With r²SCAN, we obtain for monoclinic O5 Pb2 W1 (C2/m) a cell volume per atom of 17.6 Å³/atom.
With r2SCAN+U, we obtain for Fe(SeO4)F (C2/c) a cell volume per atom of 12.9 Å³/atom.
With r²SCAN, we obtain for WO3 (Pbcn) a cell volume per atom of 13.5 Å³/atom. In experiments on WO3 (P21/c), the volume is 13.24 Å³/atom (diffraction).
Calculations on monoclinic Gd11 O24 Y5 (C2) with r²SCAN yield a cell volume per atom of 15.5 Å³/atom.
With r2SCAN+rVV10, we obtain for monoclinic Cu1 H1 O5 Se1 Tl1 (P2_1/m) a cell volume per atom of 13.2 Å³/atom. When Cu1 H1 O5 Se1 Tl1 (P21/m) is measured, the volume is 13.69 Å³/atom (diffraction).
Calculations on Mg2OsH6 (Fm-3m) with r²SCAN yield a cell volume per atom of 8.2 Å³/atom.
With r2SCAN+U, we obtain for triclinic Mg1 O6 V3 (P1) a cell volume per atom of 11.2 Å³/atom.
With r²SCAN, we obtain for HfZrO4 (P21/c) a cell volume per atom of 12.7 Å³/atom.
With r²SCAN, we obtain for hexagonal Cd3 P3 Pr1 (P6_3/mmc) a cell volume per atom of 24.1 Å³/atom. Experimentally, Cd3 P3 Pr1 (P63/mmc) has a volume of 23.51 Å³/atom (diffraction).
Calculations on double perovskite Sr2InSbO6 with r²SCAN yield a cell volume per atom of 13.4 Å³/atom.
With r2SCAN+U, we obtain for orthorhombic B1 Fe3 O5 (Pbam) a cell volume per atom of 10.0 Å³/atom. Experimentally, it has a volume of 9.94 Å³/atom (diffraction).
With r2SCAN+rVV10, we obtain for tetragonal Ba3 S6 Sc2 (I4/mmm) a cell volume per atom of 27.4 Å³/atom.
Calculations on hexagonal S2 Sc1 Tl1 (P6_3/mmc) with r²SCAN yield a cell volume per atom of 23.2 Å³/atom.
With r2SCAN+U, we obtain for ZnFeCrO4 spinel (Imma) a cell volume per atom of 10.5 Å³/atom.
Calculations on monoclinic calcium metavanadate (C2/c) with r²SCAN yield a cell volume per atom of 16.0 Å³/atom.
Calculations on hexagonal Ca1 Cd1 Ge1 (P-62m) with r²SCAN yield a cell volume per atom of 23.0 Å³/atom.
Calculations on hexagonal Au1 La3 S7 Si1 (P6_3) with r²SCAN yield a cell volume per atom of 23.1 Å³/atom.
With r2SCAN+rVV10, we obtain for monoclinic Ba2 Ge1 P2 (P2_1/c) a cell volume per atom of 29.4 Å³/atom.
With r²SCAN, we obtain for beta-MnS (F-43m) a cell volume per atom of 21.3 Å³/atom. As measured, it has a volume of 21.95 Å³/atom (diffraction).
Calculations on rhombohedral Cr2 K2 O8 Sr1 (R-3m) with r²SCAN yield a cell volume per atom of 14.9 Å³/atom.
Calculations on monoclinic C2 Ho1 K1 O6 (C2/c) with r²SCAN yield a cell volume per atom of 12.8 Å³/atom.
Calculations on tetragonal Mg4 Mn1 Se1 Te4 (I-4) with r2SCAN+rVV10 yield a cell volume per atom of 31.4 Å³/atom.
Calculations on tetragonal La1 Mo2 O8 Rb1 (P4/nnc) with r²SCAN yield a cell volume per atom of 16.4 Å³/atom.
With r2SCAN+rVV10, we obtain for tetragonal magnesium indium telluride (I-4) a cell volume per atom of 35.2 Å³/atom.